compound & symmetry & case & method & remark & result & measured \\
\hline
Sc-Ru-Co-Ga compound ScRu$_2$CoGa$_4$ & R$\bar{3}$m & (11$\bar{2}$0) face, 10.6 Å thick & HSE06 & doubtful: it includes the strain energy of another functional's geometry & E$_{surf}$ 1.61 J/m² & - \\
ilmenite-type MgGeO3 & R-3 & W substituting for Mg, 1 in 8 & PBEsol & - & energy of substitution 7.30 eV & - \\
Cs$_2$HOCl & P2$_1$/m & - & WC & - & min. optical phonon freq. at Γ (imag. as negative) 25.55 cm^-1 & - \\
calcium tin selenide Ca$_3$SnSe$_4$ & Cmmm & neutral O at an interstitial site, 32-atom cell, μ$_i$ = μ$_i$(pure element) & GAM & doubtful: it includes the strain energy of another functional's geometry & ΔE$_f$ -0.63 eV & - \\
copper oxide Cu$_2$O & Cmcm & - & HSE06 & - & volume per atom 14.1 Å³ per atom & Cu2O (Pn-3m): volume 12.96 Å³/atom (diffraction) \\
calcium lanthanum selenide CaLaSe$_2$ & I4$_1$/amd & (001) face, 17.8 Å thick & r2SCAN+SOC & doubtful & work function 2.19 eV & - \\
double perovskite Ba$_2$ScTaO$_6$ & Fm$\bar{3}$m & - & MACE-MPA-0 (machine-learned potential) & - & volume per atom 14.4 Å³ per atom & - \\
marrite (AgPbAsS$_3$) & - & (001) face, 10.9 Å thick & SCAN & - & electron affinity χ 3.80 eV & - \\
trigonal F6 Na2 Ru1 & P-31m & Mg-on-Na substitution, 1-in-6 replacement & PBEsol & - & D(E) averaged from about 0.4 eV below to about 0.4 eV above E$_F$ 0.443 states/eV per atom; spin polarization P close to the Fermi level -96.06 %; total spin magnetic moment of the cell 5 Bohr magnetons; largest single-site spin moment (m$_{max}$) 1.060 Bohr magnetons & - \\
KH2N & P21212 & (100) surface, 9.2 Å film & PBEsol & - & electron affinity χ 1.32 eV & - \\
MgMoO4 & Cmcm & neutral Mo vacancy, 36-atom cell, from the pure elements & HSE06 & - & ΔE$_f$ 11.73 eV & - \\
Ta-Pd compound Ta$_4$Pd & Fmmm & (010) face, 9.0 Å thick & rev-vdW-DF2 & doubtful: it includes the strain energy of another functional's geometry & E$_{surf}$ 2.55 J/m² & - \\